We ran PET-MAD-S 1.6 (machine-learned potential) on a free-standing 2D crystal of aluminum antimonide (remark: without LO-TO splitting) and found that its highest zone-center phonon frequency is 338 cm⁻¹.
In the lab, YTiO3 (Pnma) shows a highest zone-centre phonon of 650 cm⁻¹ (single crystal, 80 K, polarized Raman scattering). We ran SevenNet-0 (machine-learned potential) on YTiO3 (R-3c) (remark: without LO-TO splitting) and found that its highest zone-center phonon frequency is 584 cm⁻¹.
When Ca2Sc2CAs2 (P-6m2, #187) (uniaxial strain ∥ [0001]: +3.6%, transverse dimensions constant) is calculated with PBEsol (remark: without LO-TO splitting), the highest zone-center phonon frequency is 390 cm⁻¹.
We ran rVV10 on ScPbAsBr2 (P-6m2, #187) (remark: without LO-TO splitting) and found that its highest zone-center phonon frequency is 306 cm⁻¹.
We ran SCAN on δ-tantalum nitride (Fm-3m, #225) (remark: without LO-TO splitting) and found that its highest zone-center phonon frequency is 377 cm⁻¹.
Measurements on GaP (F-43m) find a highest zone-centre phonon of 366 cm⁻¹ (300 K, infrared reflectivity). We ran PBE+D3 on zinc-blende gallium phosphide (remark: without LO-TO splitting) and found that its highest zone-center phonon frequency is 360 cm⁻¹.
We ran PBEsol on Al3PAs2 (P3m1, #156) (remark: without LO-TO splitting) and found that its highest zone-center phonon frequency is 426 cm⁻¹.
We ran SevenNet-l3i5 (machine-learned potential) on zinc metastannate (C2/m, #12) (remark: without LO-TO splitting) and found that its highest zone-center phonon frequency is 648 cm⁻¹.
We ran PBEsol on TiSe2 (P42/nmc) (at 8 GPa) (remark: without LO-TO splitting) and found that its highest zone-center phonon frequency is 271 cm⁻¹.
When Ni2ZnGe (Fm-3m) (at 6 GPa) is calculated with PET-OMat-S (machine-learned potential) (remark: without LO-TO splitting), the highest zone-center phonon frequency is 227 cm⁻¹.
We ran r2SCAN on cubic rubidium telluride (remark: without LO-TO splitting) and found that its highest zone-center phonon frequency is 83 cm⁻¹.
When Fe2Co3Au3 (P4mm, #99) is calculated with EAM (force field) (remark: doubtful: it relaxed to a cell whose proportions differ from the given one's by over 8%; without LO-TO splitting), the highest zone-center phonon frequency is 264 cm⁻¹.
We ran SevenNet-l3i5 (machine-learned potential) on nickel stannate (R3c, #161) (remark: without LO-TO splitting) and found that its highest zone-center phonon frequency is 651 cm⁻¹.
We ran MACE-MPA-0 (machine-learned potential) on Ba2TiPbO6 (P4/mmm, #123) (remark: without LO-TO splitting) and found that its highest zone-center phonon frequency is 645 cm⁻¹.
When CdZrNSb (P3m1, #156) is calculated with PBE (remark: without LO-TO splitting), the highest zone-center phonon frequency is 699 cm⁻¹.
When Fe2Au3 (I4/mmm) is calculated with EAM (force field) (remark: without LO-TO splitting), the highest zone-center phonon frequency is 200 cm⁻¹.
We ran PBE on ZrCd2 (I4/mmm, #139) (+3% biaxial strain parallel to (001)) (remark: without LO-TO splitting) and found that its highest zone-center phonon frequency is 141 cm⁻¹.
When LaB2 (P6/mmm) (+1.5% biaxial strain in the (11-20) plane) is calculated with PBE (remark: without LO-TO splitting), the highest zone-center phonon frequency is 589 cm⁻¹.
We ran PBEsol on SrMgS2 (R-3m, #166) (remark: without LO-TO splitting) and found that its highest zone-center phonon frequency is 279 cm⁻¹.
When SnGe (P63mc, #186) is calculated with MACE-MPA-0 (machine-learned potential) (remark: without LO-TO splitting), the highest zone-center phonon frequency is 190 cm⁻¹.
When a sheet of TaTeSe (on the lattice of MoTeSe) is calculated with r2SCAN (remark: without LO-TO splitting), the highest zone-center phonon frequency is 253 cm⁻¹.
We ran PBEsol on CaBrCl (P2/m) (+2.4% biaxial strain in the (001) plane, other dimensions held) (remark: without LO-TO splitting) and found that its highest zone-center phonon frequency is 214 cm⁻¹.
We ran PBEsol on SrPbTi2O6 (Pmm2, #25) (remark: without LO-TO splitting) and found that its highest zone-center phonon frequency is 720 cm⁻¹.
We ran PET-OMat-S (machine-learned potential) on AgCu2Co (P-6m2) (remark: without LO-TO splitting) and found that its highest zone-center phonon frequency is 251 cm⁻¹.